{"formula": "Cs3NaPu2Br9", "sg": "#164", "xc": "r2SCAN+rVV10", "cell volume per atom [Å³ per atom]": 38}
{"formula": "AgBr2", "sg": "C2/m", "xc": "r2SCAN+rVV10", "cell volume per atom [Å³ per atom]": 27}
{"formula": "C6H12N2O4Pd", "sg": "P-1", "xc": "r2SCAN+rVV10", "cell volume per atom [Å³ per atom]": 8, "expt.": "volume = 8.60 Å³/atom (123 K, diffraction)"}
{"formula": "CaLa2Ni8Pt", "sg": "#166", "xc": "DFT-r2SCAN", "cell volume per atom [Å³ per atom]": 15}
{"formula": "TiBr3", "sg": "P-1", "xc": "r2SCAN+U+rVV10", "cell volume per atom [Å³ per atom]": 29, "expt.": "volume = 27.89 Å³/atom (diffraction)"}
{"formula": "SmCo2In", "sg": "#51", "xc": "DFT-r2SCAN", "cell volume per atom [Å³ per atom]": 19}
{"formula": "Y6Zn2Sn", "sg": "#71", "xc": "DFT-r2SCAN", "cell volume per atom [Å³ per atom]": 28}
{"formula": "V6MnIn", "sg": "#200", "xc": "DFT-r2SCAN", "cell volume per atom [Å³ per atom]": 14}
{"formula": "Ag6Ga2Al", "sg": "P-1", "xc": "DFT-r2SCAN", "cell volume per atom [Å³ per atom]": 17}
{"formula": "ScMgGa2", "sg": "#123", "xc": "DFT-r2SCAN", "cell volume per atom [Å³ per atom]": 18}
{"formula": "K3Sr2NpS6", "sg": "#12", "xc": "r2SCAN+rVV10", "cell volume per atom [Å³ per atom]": 28}
{"formula": "Sr2NiZn7", "sg": "#115", "xc": "DFT-r2SCAN", "cell volume per atom [Å³ per atom]": 19}